DFT results

crystal & space group & system & theory & remark & theoretical energy band gap [eV] & expt. \\
\hline
MgZn3Zr4Rh4 & I4mm & -0.8% axial strain in the [001] direction & r2SCAN+rVV10 & - & 0.0 & - \\
Mg3Si2 & P4/mbm & - & HSE06 & - & 0.0 & - \\
ZrRuZn2 & P4/mmm & on the lattice of ZrRuAu2 & AM05 & - & 0.0 & - \\
RbTaF6 & Fm-3m & +3% axial strain in the [111] direction & HSE06 & - & 8.8 & - \\
Mo & - & ε_biax = +0.8% in the (110) plane & vdW-DF-cx & - & 0.0 & unstrained Mo (Im-3m): band gap 0 eV (a metal, no gap) \\
LuAuTe2 & R-3m & same cell size and shape as ScAuTe2 & r2SCAN0 & - & 2.1 & - \\
YGe2NbO8 & I-4m2 & - & WC & - & 2.8 & - \\
WFe3Si2 & P4/mmm & +1.5% uniaxial strain along [100], other dimensions held & mTASK & - & 0.0 & - \\
CaLaPd & Cmcm & - & HSE06 & - & 0.0 & - \\
tetragonal GeS2 & I-42d & on the lattice of SiS2 & HSE06 & - & 3.5 & unstrained GeS2 (amorphous): optical gap 3.07 eV \\
Au4H4SeS3 & Cm & - & HSE06+D3(BJ) & - & 2.6 & - \\
BN & P-6m2 & - & GFN1-xTB (tight binding) & - & 4.0 & optical gap 6.04 eV (deep-UV cryogenic micro-photoluminescence of the exciton) \\
FeSeS & Pmn21 & [010], [001] shear strain component = +2.25% & HSE06 & - & 1.8 & - \\
Al3P2As & Pmn21 & same cell size and shape as Ga3P2As & HISS & - & 2.3 & - \\
Ga3In2As4Sb & Cm & - & HISS & - & 1.1 & - \\
As2S3 & Pnma & - & r2SCAN+D3(BJ) & - & 1.3 & As2S3 (monoclinic alpha (orpiment), P21/c): band gap 2.7 eV (optical absorption) \\
TaMnCoAl & F-43m & pressure: 3 GPa & HSE06 & - & 1.5 & - \\
Li5Ag & P-62m & - & HSE06 & - & 0.0 & - \\
Ba2Ca2ZnCdS6 & Amm2 & - & mBEEF & - & 3.0 & - \\
Mg4ZnSe5 & R3m & +1.5% axial strain in the [1-100] direction & HSE06 & - & 2.9 & - \\
Y2Sc2AlN5 & R3m & - & r2SCANh & - & 1.1 & - \\
YZrAg4 & Cmmm & - & SCAN & - & 0.0 & - \\
LaRuP & P63/mmc & - & WC & - & 0.0 & - \\
Hf3ScTi4P4 & I4mm & - & r2SCAN & - & 0.0 & - \\
TiS & P63/mmc & (10-10) biaxial strain, ε_∥ = -2.4%, ε_⊥ = 0 & r2SCAN & - & 0.0 & - \\
Rh4Ni2AlIn5 & I4/mmm & - & PBEsol & - & 0.0 & - \\
CuAgHgSnSe2Te2 & C2 & - & HISS+SOC & doubtful & 0.4 & - \\
Al2C & P-3m1 & same cell size and shape as Al2B & HSE06 & - & 0.0 & - \\
In2Al3As3Bi2 & R3m & on the lattice of In2Al3As3Sb2 & HSE06 & - & 0.0 & - \\
NaInTe2 & C2 & - & HSE06 & - & 1.4 & - \\
WCo2 & Fd-3m & - & HSE06 & - & 0.0 & - \\
CsCu2BiCl6 & R-3 & pressure: 0.5 GPa & MVS & - & 2.7 & - \\